Computed values

* BaIrRh2In4 in R-3m: PET-OMAD-S (machine-learned potential) V/N 22 Å³/atom
* cesium chromium telluride (CsCr<sub>5</sub>Te<sub>8</sub>) in C2/m, #12, pressure: 0.5 GPa: PBEsol V/N 26 Å³/atom
* GeSe in P63/mmc, -1.2% biaxial strain in the (10-10) plane: HISS V/N 22 Å³/atom; vs experiment: unstrained GeSe (Pnma): volume 22.91 Å³/atom (diffraction)
* tantalum nitride (Ta<sub>4</sub>N<sub>5</sub>) in I4/m, #87, -3% uniaxial strain parallel to [100]: CHGNet 0.3.0 (machine-learned potential) V/N 11 Å³/atom
* silver copper iron oxide (AgCuFe<sub>2</sub>O<sub>4</sub>) in P-6m2, #187: r²SCAN V/N 12 Å³/atom
* zincblende GaN, +0.8% uniaxial strain parallel to [110]: CAM-B3LYP V/N 11 Å³/atom; vs experiment: unstrained GaN (P63mc): volume 11.52 Å³/atom (diffraction)
* molybdenum sulfide (Mo<sub>2</sub>S<sub>3</sub>) in P2<sub>1</sub>/m, #11, (001)-plane biaxial strain: +1.5%: r²SCAN V/N 17 Å³/atom; vs experiment: unstrained Mo2S3 (P21/m): volume 16.48 Å³/atom (diffraction)
* Ni<sub>2</sub>Cu<sub>4</sub>Al<sub>9</sub> intermetallic in P-3m1, #164, pressure: 20 GPa: EAM (force field) V/N 13 Å³/atom
* Nb2ReS3Se3 in Cm: r2SCAN+rVV10 V/N 20 Å³/atom
* LaAgGa intermetallic in P6<sub>3</sub>/mmc, #194: HISS V/N 24 Å³/atom
* TiZnAl in P63/mmc, -1% uniaxial strain along [1-100]: HSE06 V/N 15 Å³/atom
* full-Heusler FeCo<sub>2</sub>Si, +3% uniaxial strain parallel to [111]: PET-OMat-S (machine-learned potential) V/N 11 Å³/atom
* Au2Ag3 in I4/mmm: SevenNet-l3i5 (machine-learned potential) V/N 18 Å³/atom
* TaLi<sub>3</sub>SSe<sub>3</sub> in R3m, #160: PBEsol V/N 29 Å³/atom
* SnSiGeO<sub>6</sub> in P1, #1, (010)-plane biaxial strain: +1.6%: PBEsol V/N 15 Å³/atom
* SnTi<sub>4</sub>C<sub>2</sub>Se in P-6m2, #187, pressure: 10 GPa: PET-OMAD-S (machine-learned potential) V/N 13 Å³/atom
* TaRuCoGa in P4/nmm: PBEsol V/N 13 Å³/atom
* Zr3O in R-3c, +0.75% uniaxial strain along [11-20]: HSE06 V/N 18 Å³/atom; vs experiment: unstrained Zr3O (R-3c): volume 17.83 Å³/atom (diffraction)
* FeNi<sub>4</sub>Cd<sub>3</sub> intermetallic in P4/mmm, #123: r2SCAN-L V/N 14 Å³/atom
* ferroelectric orthorhombic ZrO<sub>2</sub>, (010)-plane biaxial strain: +3%: PET-MAD-S 1.6 (machine-learned potential) V/N 12 Å³/atom; vs experiment: unstrained ZrO2 (Pca21): volume 11.28 Å³/atom (diffraction)
* BaAlBO3F2 in P63/m: HSE06 V/N 12 Å³/atom; vs experiment: volume 12.12 Å³/atom (diffraction)
* Fe<sub>2</sub>Ni<sub>3</sub>Cu intermetallic in P4/mmm, #123, (110)-plane biaxial strain: -0.75%: PBEsol V/N 11 Å³/atom
* Ti<sub>3</sub>SbO<sub>2</sub> in P-3m1, #164: PBEsol V/N 13 Å³/atom
* HfZrCu2Ga2 in P-6m2, +0.5% uniaxial strain along [0001]: r²SCAN V/N 16 Å³/atom